Simulation summary

| Crystal | Symmetry | System | Functional | Remark | Result | lab value |
|---|---|---|---|---|---|---|
| γ-titanium monohydride | P4<sub>2</sub>/mmc, No. 131 | biaxially strained by -1.2% in the (001) plane | GGA-PBEsol | - | lowest ω<sub>opt</sub>(Γ) (< 0 if imaginary) 195.1 cm^-1 | - |
| BaCa | Pm-3m | - | r²SCAN | without LO-TO splitting | maximum zone-center phonon frequency (no LO-TO splitting) 127 cm^-1 | - |
| ordered SbP<sub>1.5</sub>As<sub>0.5</sub>Ga | Pm, No. 6 | - | r²SCAN | - | calculated E<sub>g</sub> (direct) 0.682 eV | - |
| hafnium titanium tin oxide (Hf<sub>2</sub>TiSnO<sub>8</sub>) | P2, No. 3 | - | r²SCAN | doubtful: it includes the strain energy of another functional's geometry | ΔE<sub>f</sub> -3.25 eV atom⁻¹ | - |
| intermetallic MgAg<sub>2</sub> | C2/m, No. 12 | - | PET-OMAD-S (machine-learned potential) | - | volume per atom 17.4 Å3/atom | - |
| D03 Fe<sub>3</sub>Ga | Fm-3m, No. 225 | - | GGA-PBEsol | - | lowest ω<sub>opt</sub>(Γ) (< 0 if imaginary) 212.4 cm^-1 | - |
| NaCl-type potassium hydride | - | - | GW (G₀W₀@PBE) | - | calculated energy gap 6.11 eV | - |
| Cd2SO4 | P2/c | - | GGA-PBEsol | doubtful: it includes the strain energy of another functional's geometry | ΔE<sub>f</sub> -1.21 eV atom⁻¹ | - |
| BePbSSe | P3m1, No. 156 | - | PET-OMAD-S (machine-learned potential) | - | lowest ω<sub>opt</sub>(Γ) (< 0 if imaginary) 41.25 cm^-1 | - |
| intermetallic Co<sub>3</sub>Fe | P-3m1, No. 164 | - | PET-OMat-S (machine-learned potential) | - | isotropic shear modulus μ (Hill approximation) 54.67 GPa; E<sub>Hill</sub> 144.3 GPa; elastic modulus C<sub>11</sub> 238.6 GPa; elastic modulus C<sub>12</sub> 126.2 GPa; elastic modulus C<sub>13</sub> 55.80 GPa; elastic modulus C<sub>33</sub> 252.2 GPa | - |
| wurtzite magnesium selenide | P6<sub>3</sub>mc, No. 186 | - | GW (G₀W₀@PBE) | - | calculated E<sub>g</sub> (direct) 3.930 eV | MgSe (zinc blende, F-43m): band gap 4.05 eV (300 K) |
| ZrTi<sub>2</sub>GeO<sub>8</sub> | Cm, No. 8 | [100]–[010] shear strain: +3% | PET-OMat-S (machine-learned potential) | - | strain energy 1.041 meV/atom; shear stress σ<sub>s</sub> 0.956 GPa | - |
| AsGa2AlN4 | P-42m | - | PET-OMat-S (machine-learned potential) | - | ΔE<sub>f</sub> -0.24 eV atom⁻¹ | - |
| titanium zirconium selenide (Ti<sub>2</sub>ZrSe<sub>6</sub>) | - | two-dimensional crystal | GGA-PBEsol | - | ΔE<sub>f</sub> -1.16 eV atom⁻¹ | - |
| tantalum ruthenium nitride (Ta<sub>2</sub>RuN<sub>3</sub>) | P-6, No. 174 | - | GGA-PBE | - | DOS within ~0.2 eV of E<sub>F</sub> 0.635 states/eV per atom | - |
| SnZnTe2 | I4/mcm | - | DFT-LDA | doubtful: it includes the strain energy of another functional's geometry | ΔE<sub>f</sub> 0.12 eV atom⁻¹ | - |
| sodium chromium vanadium oxide (Na<sub>3</sub>Cr<sub>3</sub>VO<sub>8</sub>) | C2/m, No. 12 | - | PBE+U | - | max. atomic spin moment m<sub>s</sub> 2.930 μB | - |
| ordered Ge<sub>1.5</sub>Si<sub>1.5</sub>N<sub>4</sub> | R-3m, No. 166 | - | PET-MAD-S 1.6 (machine-learned potential) | - | volume per atom 9.0 Å3/atom | - |
| YAl5N6 | P3m1 | +4.5% biaxial strain in the (11-20) plane, other dimensions held | DFT-LDA | - | m<sub>h</sub>* (harmonic average over directions) 1.077 m_e | - |
| layered lithium niobite | - | -3.6% axial strain in the [0001] direction | CHGNet 0.3.0 (machine-learned potential) | - | volume per atom 9.7 Å3/atom | unstrained LiNbO2 (P63/mmc): volume 9.66 Å³/atom (diffraction) |
| intermetallic LiCoAl<sub>2</sub> | Fm-3m, No. 225 | - | GGA-PBE | - | ΔE<sub>f</sub> -0.38 eV atom⁻¹ | - |
| ordered InSe<sub>0.5</sub>S<sub>0.5</sub> | R3m, No. 160 | under 4 GPa pressure | HSE06@PBE | - | calculated energy gap 1.20 eV | - |
| Al<sub>3</sub>PAs<sub>2</sub> | P3m1, No. 156 | - | PW91 | - | CBM effective mass 0.33 m_e | - |
| zirconium niobium nitride (Zr<sub>2</sub>Nb<sub>3</sub>N<sub>5</sub>) | R-3m, No. 166 | - | DFT-LDA | doubtful | DOS within ~0.2 eV of E<sub>F</sub> 0.460 states/eV per atom | - |